DFT results

According to PBEsol, hexagonal Y2LuScO6 (P-6m2, hexagonal) has an average electron effective mass of 0.93 m_e.
At the PBEsol level, tetragonal Mn2Cu3Ni3 (P4mm, tetragonal) shows a N(E) within ~0.2 eV of EF of 0.341 states/eV per atom, a spin polarization near EF of 25.46 % and a largest atomic spin magnetic moment of 3.347 Bohr magnetons.
At the rVV10 level, hexagonal AgGa3 (P6_3/mmc, hexagonal) shows a calculated VBM–CBM gap of 0.00 eV.
At the PBE level, cubic Sr2TiMnS6 (Fm-3m, cubic) (remark: doubtful: it includes the strain energy of another functional's geometry) shows a formation enthalpy of -1.41 eV per atom.
At the PBE level, a sheet of vanadium diselenide (+2% in-plane biaxial strain) shows a largest atomic spin magnetic moment of 1.029 Bohr magnetons, a strain-induced change in total energy of 8.343 meV atom⁻¹ and a mean normal membrane stress (tension positive) of 2.045 N/m.
According to rigid-ion Morse (force field), Mg2SnGeO6 (R3) has a bulk modulus of 165 GPa.
At the PBE level, HfTiO4 (P21) (-0.5% uniaxial strain along [100]) (remark: doubtful) shows a mh* (harmonic average over directions) of 3.545 m_e.
According to rVV10, monoclinic MgSiTe3 (Cm, monoclinic) (at 1.5 GPa) has a lattice parameter a of 15.51 Å, a unit cell dimension b of 3.963 Å, a c of 9.870 Å, a ρ of 4.789 g/cm^3, an average distance from each atom to its closest neighbor of 2.667 Å and an average Te-site bond length (first coordination sphere) of 2.707 Å.
At the PBE level, trigonal ZrTiVN3 (P3m1, trigonal) shows a lattice parameter a of 3.073 Å, a c of 7.442 Å, a ρ of 6.332 g/cm^3 and an average distance from each atom to its closest neighbor of 2.143 Å.
At the GFN1-xTB (tight binding) level, 1T-niobium diselenide shows a lowest zone-center optical phonon frequency (negative if imaginary) of 102.3 cm⁻¹.
According to PBE0@PBE, cubic Ca3AsF3 (Pm-3m, cubic) has a calculated VBM–CBM gap of 3.98 eV.
At the RPBE level, orthorhombic PdAuGe2 (Pmn2_1, orthorhombic) (remark: doubtful: it includes the strain energy of another functional's geometry) shows a formation enthalpy of -0.13 eV per atom.
At the LDA level, Ti4C3N (Pm-3m) shows a N(E) within ~0.2 eV of EF of 0.216 states/eV per atom.
At the PBE level, monoclinic Au3NiSn4 (P2/m, monoclinic) shows a mean Ni-site bond distance (CN = 8) of 2.711 Å.
At the SevenNet-0 (machine-learned potential) level, cubic titanium orthosilicate (F-43m, cubic) (with the lattice vectors of ZrSiO4) shows a G_VRH of 31.31 GPa, an E_Hill of 80.14 GPa, an elastic constant C11 of 91.85 GPa, an elastic constant C12 of 45.01 GPa, an elastic constant C44 of 38.04 GPa and an isotropic Poisson ratio (VRH) of 0.280.
According to PBE, Cd2ZnTe3 (P-3m1) has a mean atomic volume of 27.1 Å³/atom.
At the PBEsol level, cubic FeNi (Pm-3m, cubic) shows a N(E) within ~0.2 eV of EF of 1.589 states/eV per atom, a mean carrier speed at the Fermi energy of 2.628 10⁵ m/s, a spin polarization near EF of -78.73 % and a largest atomic spin magnetic moment of 2.753 Bohr magnetons. When Fe0.5Ni0.5 (alloy, Fm-3m) is measured, the ordered moment is 2.54 μB (single crystal, for Fe, 300 K, disordered, neutron scattering).
At the LDA level, monoclinic Ba3Sn2As4 (P2_1/c, monoclinic) (+3.6% strain along [001], no Poisson relaxation) (remark: doubtful: the k-points may have missed a band edge, or a crossing of bands) shows a calculated VBM–CBM gap of 0.67 eV.
According to r2SCAN, WPb2 (P6422) has a mean atomic volume of 22.1 Å³/atom.
At the Stillinger-Weber (force field) level, trigonal Cd5HgS3Te3 (P3m1, trigonal) ((11-20)-plane biaxial strain: +2%) shows a mean atomic volume of 29.8 Å³/atom.
At the PBEsol level, orthorhombic CTiO4 (Cmmm, orthorhombic) (remark: doubtful; without LO-TO splitting) shows an ω_max(Γ) of 871 cm⁻¹.
According to TPSS, tetragonal Pb2SSe (P4/mmm, tetragonal) (uniaxially strained by +2% along [001]) has a lowest zone-center optical phonon frequency (negative if imaginary) of -48.41 cm⁻¹.
At the PBE level, Pd (Fm-3m) shows a bulk modulus of 169 GPa. As measured, it has a bulk modulus of 180 GPa (fcc).
At the PBE level, rhombohedral InAl6Sb7 (R3m, rhombohedral) (with the lattice vectors of InGa6Sb7) shows an average distance from each atom to its closest neighbor of 2.702 Å and a mean Al-site bond distance (CN = 4) of 2.706 Å.
At the PBE level, Li2CdSiO4 (C2/m) shows a mean atomic volume of 10.1 Å³/atom. When Li2CdSiO4 (Pnma) is measured, the volume is 11.11 Å³/atom (diffraction).
At the PBEsol level, orthorhombic InAu3S2 (Pmma, orthorhombic) shows a ρ of 8.045 g/cm^3, an average distance from each atom to its closest neighbor of 2.390 Å, a lattice parameter a of 8.123 Å, a unit cell dimension b of 5.878 Å, a c of 6.656 Å and an average S-site bond length (first coordination sphere) of 2.292 Å.
At the PBE+U level, trigonal BaFe2Ge2O8 (P-3c1, trigonal) shows a formation enthalpy of -2.19 eV per atom.
At the PET-OMat-S (machine-learned potential) level, tetragonal TiWO5 (I4mm, tetragonal) shows a mean atomic volume of 18.0 Å³/atom.
At the PBEsol level, trigonal LaY2LuO6 (P3m1, trigonal) shows a ρ of 7.152 g/cm^3, an average distance from each atom to its closest neighbor of 2.281 Å and a lattice parameter a of 3.684 Å.
According to PBE, monoclinic Si4N4SO (Cm, monoclinic) (remark: doubtful) has a mh* (harmonic average over directions) of 2.286 m_e.
According to PBE, orthorhombic HfReS2Te2 (Imm2, orthorhombic) has a maximum distance from Hf to its first-shell neighbors of 2.473 Å.
At the PBE level, rhombohedral ScGaO3 (R3c, rhombohedral) (at 2.5 GPa) shows a volume change of -1.425 %.